First-principles data

LDA predicts that O4 Si1 Sn1 (space group I-4, #82) has a V/N of 16 Å³/atom.
PET-OMat-S (machine-learned potential) gives CoNiSi2 (space group P21) a V/N of 11 Å³/atom.
PBEsol predicts that In2 N3 Y1 (space group P-3m1, #164) has a V/N of 13 Å³/atom.
LDA predicts that Cu (space group Fm-3m) has a V/N of 11 Å³/atom. Experiment gives it a volume of 11.79 Å³/atom (293 K, diffraction).
PBEsol predicts that Ga1 In1 N2 (space group P-4m2, #115) has a V/N of 13 Å³/atom.
vdW-DF2 predicts that Al1 B2 P3 (space group Cmc2<sub>1</sub>, #36) has a V/N of 15 Å³/atom.
PBEsol gives Fe1 W1 (space group Pm-3m, #221) a V/N of 13 Å³/atom.
PET-OMAD-S (machine-learned potential) predicts that Ge1 O4 Si1 (space group Pmn2<sub>1</sub>, #31) has a V/N of 9 Å³/atom.
r2SCAN gives Bi1 Nb6 Sb1 (space group Pm-3, #200) a V/N of 19 Å³/atom.
PBE gives Al1 Ga1 Sb2 (space group Pmc2<sub>1</sub>, #26) a V/N of 30 Å³/atom.
EAM (force field) gives delta-Ni<sub>2</sub>Al<sub>3</sub> a V/N of 13 Å³/atom.
MACE-MPA-0 (machine-learned potential) predicts that Fe6 Ge3 Si3 Zr1 (space group P3m1, #156) (remark: not the ground state) has a V/N of 13 Å³/atom.
LDA gives Si4GeC3 (space group P-43m) a V/N of 12 Å³/atom.
PBEsol gives As2 B6 N3 P1 (space group Cm, #8) a V/N of 9 Å³/atom.
Stillinger-Weber (force field) gives S3 Te1 Zn4 (space group P3m1, #156) a V/N of 22 Å³/atom.
r2SCAN predicts that hawleyite (CdS) has a V/N of 25 Å³/atom. In experiments on CdS (F-43m), the volume is 24.81 Å³/atom (diffraction).
MACE-MPA-0+D3(BJ) (machine-learned potential) gives low-temperature Li<sub>3</sub>AsO<sub>4</sub> a V/N of 11 Å³/atom.
PBEsol gives O4 Sc1 Ta1 (space group I4<sub>1</sub>md, #109) a V/N of 12 Å³/atom.
PET-MAD-S 1.6 (machine-learned potential) gives Ba4 Cl4 F3 H1 (space group I-42m, #121) a V/N of 23 Å³/atom.
PET-MAD-S 1.6 (machine-learned potential) predicts that In1 Mg3 Pt4 Zn4 (space group Pmm2, #25) has a V/N of 16 Å³/atom.
PET-OMat-S (machine-learned potential) gives Ge4 Si2 Ta3 (space group C222, #21) a V/N of 16 Å³/atom.
PBE+D4+SOC gives Al1 Ga1 In2 Se6 (space group R3, #146) a V/N of 23 Å³/atom.
WC gives Ba1 Ca1 Mg8 Y2 (space group P3m1, #156) a V/N of 27 Å³/atom.
PBE+D3 gives As1 Ga1 In2 Sb2 (space group Imm2, #44) a V/N of 31 Å³/atom.
SevenNet-l3i5 (machine-learned potential) predicts that Ba4 Cl3 F4 I1 (space group I4mm, #107) has a V/N of 26 Å³/atom.
PBE+D3(BJ) gives Hf1 Mo1 S4 (space group Pm, #6) a V/N of 19 Å³/atom.
PET-OMat-S (machine-learned potential) predicts that Sr4InBi (space group P4mm) has a V/N of 41 Å³/atom.
Stillinger-Weber (force field) predicts that Cd2 S1 Te2 Zn1 (space group Imm2, #44) has a V/N of 29 Å³/atom.
MACE-MPA-0 (machine-learned potential) gives monoclinic Li<sub>2</sub>SO<sub>4</sub> a V/N of 12 Å³/atom. Experimentally, it has a volume of 11.70 Å³/atom (diffraction).
PBE+D3(BJ) gives Pt1 S2 Se2 Sn1 (space group C2/m, #12) a V/N of 21 Å³/atom.
SevenNet-0 (machine-learned potential) predicts that O6 Ru1 Sn1 Sr2 (space group I4/m, #87) (remark: not the ground state) has a V/N of 13 Å³/atom.
PBEsol gives Al1 F5 Fe1 (space group Immm, #71) a V/N of 12 Å³/atom. When Al1 F5 Fe1 (Immm) is measured, the volume is 11.71 Å³/atom (diffraction).